Calculated properties

Task: estimate the DFT (r2SCAN) result for Pb₂Ti₃O₈ [No. 12].
Answer: enthalpy of formation -2.71 eV per atom

Task: estimate the DFT (r2SCAN) result for ZrOsSi [No. 62].
Answer: root-mean-square Fermi speed ⟨v_F²⟩^(1/2) 2.21 10⁵ m/s, plasma frequency along the a axis 0.79 eV, b-axis plasma frequency 0.81 eV and c-axis plasma frequency 1.16 eV

Q: What does HSE06+D3 give for LiGaW₂O₈ [No. 13]?
A: The magnetic moment is 0.00 μB/atom.

Task: estimate the r2SCAN+U result for MnInTeO₆ [No. 7].
Answer: density ρ 6.26 g/cc and energy relative to the most stable decomposition products 36 meV/atom

Task: estimate the hybrid DFT (HSE06) result for Ag2CdSiTeS3 [Cm].
Answer: enthalpy of formation -0.47 eV per atom

Task: estimate the r2SCAN+DMFT at 600 K with no U on the anions result for NiTaO₄ [No. 109] (remark: as a metal, which may be false).
Answer: ratio of DMFT to DFT optical spectral weight up to 0.5 eV 32 %, visible light transmittance of a 10 nm metal film (DMFT) 63 %, DMFT solar absorptance of a flat surface 74.7 %, optical absorption coefficient α at λ = 5000 nm (DMFT) 3.3 per μm, 5000 nm optical reflectivity within DMFT 39 % and theoretical paramagnetic-state gap in the dynamical mean-field theory calculation of optical properties 0.0 eV

Q: What does r2SCANh give for YBiO3 [R3c]?
A: The enthalpy of formation is -2.52 eV per atom.

Task: estimate the AMSET without the carriers' screening of phonons (r2SCAN's bands fitted to HSE06's, with spin-orbit coupling) result for monoclinic Cu₂SiS₃.
Answer: electron mobility at 600 K (AMSET) 37 cm2/V·s, (S²σ)_max (n-type, T = 600 K, AMSET) 10.9 μW/(cm K²), Seebeck coefficient calculated with AMSET at 600 K and an electron concentration of 10¹⁹ cm⁻³ -359 μV/K, maximum n-type thermoelectric figure of merit at 600 K for an assumed κL 0.43, μe (AMSET, 600 K, second-best axis) 33 cm2/V·s and polar optical phonon scattering rate of electrons in the pure crystal at 600 K 50.2 per ps

Q: What does r2SCAN+U give for LaCu2O4 [C2/c]?
A: The enthalpy of formation is -1.87 eV per atom.

Q: What does r2SCAN+rVV10 give for K₂Pd₃S₄ [No. 70]?
A: The average volume per atom is 22.7 Å³ per atom.

Q: What does DFT (r2SCAN) give for ScSnO₂ [No. 166]?
A: The density ρ is 5.46 g/cc, the energy relative to the most stable decomposition products is 124 meV/atom, the cohesive energy is 5.88 eV per atom and the N(EF) is 0.10 per eV per atom.

Q: What does r2SCAN+rVV10 give for LaGeSe3 [P21/c]?
A: The shear modulus G is 22 GPa and the tensile modulus is 57 GPa.

Task: estimate the DFT (r2SCAN) result for RhCuGa₂ [No. 225].
Answer: width of the hyperbolic energy window 0.00 eV, chroma 3, CIELAB L* 69, CIELAB a* -1, b* -3 and lowest plasma energy ħω_p over all polarisations 7.63 eV

Q: What does DFT (r2SCAN) give for Zr₅VSb₂ [No. 140]?
A: The K0 is 105 GPa.

Task: estimate the r2SCAN, for the best-conducting or the mean polarisation result for Ti₃MoAl₂ [No. 164] (remark: above a zero of ε1 at 0.19 eV that is too damped to count).
Answer: lowest plasmon energy for the electric field along the most conductive direction or averaged over directions 17.25 eV

Q: What does DFT (r2SCAN) give for HoCo₂Ge₂ [No. 139]?
A: The average volume per atom is 15.6 Å³ per atom.

In experiments on CuCrO2 (R-3m), the thermal conductivity is 5.5 W/(m K) (polycrystal, 300 K).
Task: estimate the Boltzmann equation in r2SCAN+U result for 2H delafossite copper(I) chromite (remark: without scattering by spins).
Answer: r2SCAN+U anisotropy ratio (max/min) of the lattice thermal conductivity at 300 K 1.22, lattice thermal conductivity κl along the lowest-conductivity direction, calculated with r²SCAN+U at 300 K 64.87 W/m-K and average lattice thermal conductivity at 300 K from the Boltzmann transport equation with r2SCAN+U 69.65 W/m-K

Q: What does strained cells' stresses (r2SCAN) give for natisite-type Na₂TiGeO₅?
A: The longitudinal modulus used as AMSET input is 158 GPa.

Q: What does strained cells' stresses (r2SCAN) give for spinel cadmium indium oxide?
A: The longitudinal modulus used as AMSET input is 211 GPa.

Task: estimate the a calculation of the electrons' pair interaction (RPA screening on LDA's bands, with Morel-Anderson retardation) result for Y₂Sc₃Rh₂ [No. 12].
Answer: renormalised Coulomb pseudopotential (phonon energy 25 meV) 0.16

Task: estimate the Boltzmann equation in r2SCAN+rVV10 result for Tl₂Hg₅Te₈ [No. 119] (remark: without scattering by electrons).
Answer: ratio of maximum to minimum directional lattice thermal conductivity at 300 K from the Boltzmann transport equation with the r2SCAN functional 1.05, κ_lat along the lowest-conductivity axis (T = 300 K, BTE, r²SCAN) 0.46 W/m-K and average κ_lat (r2SCAN+vdW, 300 K) 0.472 W/m-K

Q: What does r2SCAN with the gap of HSE06, with independent particles give for zinc-blende cadmium(II) sulfide?
A: The largest principal refractive index at 1550 nm is 2.31.

Task: estimate the DFT (r2SCAN) result for the (114) surface of YPd5Al2 [I4/mmm].
Answer: surface energy γ 1.57 J m⁻²

Q: What does DFT (r2SCAN) give for Mg₄CuIn (211) [No. 97]?
A: The surface energy γ is 0.70 J m⁻².

Q: What does r2SCAN+rVV10 with independent particles and HSE06's gap, where absorption reaches 1 per μm give for Ga₂SnTe [No. 122] (gap: HSE06, wavelength: 193, thickness: 500)?
A: The E(α = 1 μm⁻¹) is 0.81 eV.

Task: estimate the r2SCANh result for CdZnGe₂P₄ [No. 82].
Answer: theoretical min. direct gap 1.97 eV, theoretical band gap including spin-orbit coupling 1.87 eV, density ρ 4.40 g/cc and energy relative to the most stable decomposition products 12 meV/atom

Q: What does hybrid DFT (HSE06) give for zinc-blende AlP [F-43m]?
A: The magnetic moment is 0.00 μB/atom.

Task: estimate the the Boltzmann equation for a metal (on r2SCAN's electron-phonon coupling, with PBEsol's spin-orbit correction) result for Sc₃Sb₂Te [No. 71].
Answer: r2SCAN electron mean free path at 300 K, including any spin-orbit correction 10.6 nm, phonon-limited electrical resistivity at 300 K (r2SCAN, including any spin-orbit correction) 21.04 μΩ cm, 300 K resistivity of 8-nm-wide square nanowires from r2SCAN, corrected for spin-orbit interaction where applicable 34.4 μΩ cm, electron mean free time in the Drude model at 300 K 17.3 fs, r2SCAN electrical resistivity anisotropy ratio (max/min, including any SOC correction) 1.06 and phonon-limited resistivity at 300 K along the most conductive direction (r2SCAN, with any spin-orbit correction) 20.30 μΩ cm

Task: estimate the Meep, on r2SCAN result for VCr [No. 221].
Answer: 248 nm extinction ratio as a wire-grid polarizer 28.2 dB and optical transmission through the wire-grid polarizer (WGP) at 248 nm 65 %

Q: What does r2SCANh give for Sc₃MoN₄ [No. 2]?
A: The magnetic moment is 0.00 μB/atom.

Q: What does DFT (r2SCAN) give for La2BiN [P4/nmm]?
A: The width of the hyperbolic energy window is 0.00 eV, the chroma is 2, the CIELAB L* is 67.5, the CIELAB a* is -1, the b* is -1 and the solar absorptance of a flat surface is 64 %.

Q: What does DFT (r2SCAN) give for Sr₂CuMnO₃S [No. 129]?
A: The average 400–700 nm optical absorption per particle volume for a small spherical nanoparticle in water is 3.2 μm² per μm³.